Simulation summary

[HISS] HfTaCS in P-6m2, #187: calculated electronic band gap = 0.00 eV
[sX-LDA] Ge2Si in I41/amd, +2% biaxial strain in the (110) plane: calculated electronic band gap = 0.36 eV
[SCAN] VSe in P6_3/mmc, #194 (remark: not the ground state; doubtful: so small a gap may close between the k-points): calculated electronic band gap = 0.08 eV
[r²SCAN] Sn3PO4F3 in R3: calculated electronic band gap = 4.27 eV; vs lab value: band gap = 4.31 eV (powder, 295 K, diffuse reflectance)
[B1WC] BeZnS2 in Pmc21: calculated electronic band gap = 4.32 eV
[PBEsol0] In2AlAs2Sb in Cm, #8: calculated electronic band gap = 1.30 eV
[HSE06] Ce2Co2Si5Ge in Amm2, #38: calculated electronic band gap = 0.00 eV
[HSE06] Ca2Au2AsP in P3m1, #156, sheared by +1.8% between the [0001] and [11-20] axes (remark: doubtful): calculated electronic band gap = 0.00 eV
[DD-RSH-CAM] bcc SeF6 in Im-3m: calculated electronic band gap = 13.09 eV
[HSE06] Fr2Mn2BrCl5 in Amm2, +2.4% uniaxial strain along [100] (remark: not the ground state): calculated electronic band gap = 4.37 eV
[PBE0] wurtzite InN: calculated electronic band gap = 1.37 eV; vs lab value: band gap = 0.7 eV (photoluminescence)
[LDA] zincblende ZnTe: calculated electronic band gap = 1.35 eV; vs lab value: band gap = 2.3 eV (bulk)
[HSE06] ScTiAu2 in Pmma, #51 (remark: doubtful: the cell isn't fully relaxed): calculated electronic band gap = 0.00 eV
[r²SCAN] K3Ag3Bi2 in R-3m, #166: calculated electronic band gap = 1.32 eV
[PBE0-1/3] Rb2AuCuTe2 in P-6m2: calculated electronic band gap = 1.55 eV
[WC] NaAgPbCdCl6 in R3, #146: calculated electronic band gap = 2.88 eV